YCoIn5 (P4/mmm): theory against experiment

Lattice constant c
- calculated, r²SCAN: 7.454 Å
- measured: 7.433 Å

Lattice constant a
- calculated, r²SCAN: 4.546 Å
- measured: 4.551 Å